- wurtzite ZnS (P63mc): DFT-PBE elastic constant C33 136.3 GPa, elastic constant C44 27.64 GPa [measured: C33 = 140 GPa (single crystal, ultrasonic), C44 = 28.6 GPa]